HSEsol run on ZrGeO₄ (zirconium orthogermanate) (space group #119) finished: computed widest gap near the Fermi level = 4.946 eV, computed gap between filled and empty levels = 4.946 eV
rev-vdW-DF2 run on alpha-stannous selenide (space group #62) finished: volume = 27 Å³ per atom [experiment: SnSe (Fm-3m): volume 27.27 Å³/atom (diffraction)]
HSE run on ZrSiC₂ (space group #156), point defect Va_C (q = 0) (next to 1 Si and 3 Zr), 32-atom host supercell finished: computed widest gap near the Fermi level = 0.764 eV, computed gap between filled and empty levels = 0.247 eV
GGA-PBE run on RuSi₂ (space group #225) finished: volume = 15 Å³ per atom
SevenNet-l3i5 (machine-learned potential) run on ZnGeN₂ (zinc germanium dinitride) (space group #160) finished: formation energy = -0.1 eV per atom
r²SCAN run on RuNiGe₂ (space group #4), (001) surface plane, thickness t = 14.2 Å finished: surface energy = 2.0 J/m²
r²SCAN run on Ta₂TiC₃ (space group #139), (001) surface plane, thickness t = 13.2 Å finished: work function = 3.5 eV
GGA-PBEsol run on B31 nickel monosilicide, point defect Ge_Si, doped with 25% germanium finished: lattice constant a = 5.181 Å, lattice constant b = 3.359 Å, lattice constant c = 5.584 Å, mean distance from the doped site to its 8 nearest neighbours = 2.468 Å, change in volume per atom = 2.800 %
GGA-PBEsol run on Te (tellurium), slab model of the (0001) surface, around 14 Å in thickness finished: work function = 4.7 eV
SevenNet-l3i5+D3(BJ) (machine-learned potential) run on InScZnO4 (space group R3m), neutral Sc-on-Zn antisite, 28-atom cell, from the pure elements finished: formation energy = -4.3 eV
GGA-PBE run on NbMnB₂ (space group #38), (010) surface plane, thickness t = 4.8 Å finished: density of states within about 0.2 eV of the Fermi level = 0.753 states/eV per atom, spin polarisation near the Fermi level = -8.36 %, largest spin moment on one atom = 2.638 μB
PW91 run on Mg4CdS5 (space group I-4m2), (100) surface, 4.0 Å film (remark: doubtful: it includes the strain energy of another functional's geometry) finished: surface energy = 0.5 J/m²
r2SCAN+SOC run on ThAl₂Pt (space group #63) finished: volume = 20 Å³ per atom
revPBE run on monoclinic nickel tungsten oxide, (001) surface plane, thickness t = 9.9 Å (remark: doubtful: it includes the strain energy of another functional's geometry) finished: surface energy = 0.8 J/m²
GGA-PBEsol run on zinc-blende copper monochloride (space group #216), (110) surface plane, thickness t = 5.6 Å finished: electron affinity = 3.9 eV
DFT-LDA run on TiCrSb2, (10-10) film, about 14 Å thick, with Bi for the outermost Sb finished: density of states within about 0.2 eV of the Fermi level = 0.628 states/eV per atom, spin polarisation near the Fermi level = 5.71 %, largest spin moment on one atom = 2.810 μB
GGA-PBEsol run on KTlAg₆Se₄ (space group #8) (remark: doubtful: it includes the strain energy of another functional's geometry) finished: formation energy = -0.3 eV per atom
PBE+D3(BJ) run on TaSnS₂Se₂ (space group #156) finished: density of states within about 0.4 eV of the Fermi level = 0.307 states/eV per atom, shear modulus (Hill average) = 27.26 GPa, Young's modulus (Hill average) = 67.24 GPa, elastic constant C11 = 134.9 GPa, elastic constant C12 = 33.69 GPa, elastic constant C13 = 13.76 GPa
GGA-PBEsol run on HfVN₂ (space group #187), (112̄0) surface plane, thickness t = 7.3 Å finished: density of states within about 0.2 eV of the Fermi level = 0.661 states/eV per atom
PBE+D3(BJ) run on ScNbN2Br2 (space group Pmm2), sheet, 1 layer finished: hole mass (harmonic mean over directions) = 0.282 m_e
GGA-PBE run on rock-salt InN (space group Fm-3m), (001) surface, 9.3 Å film (remark: doubtful) finished: density of states within about 0.2 eV of the Fermi level = 0.061 states/eV per atom
GGA-PBE run on TiVO₄ (space group #31), (010) surface plane, thickness t = 7.4 Å finished: work function = 4.8 eV
GGA-PBE run on BaCu₂Ga (space group #166), (112̄0) surface plane, thickness t = 8.7 Å finished: work function = 3.0 eV
GGA-PBEsol run on AlNbO₄ (aluminum orthoniobate) (space group #65) finished: computed smallest direct gap = 1.426 eV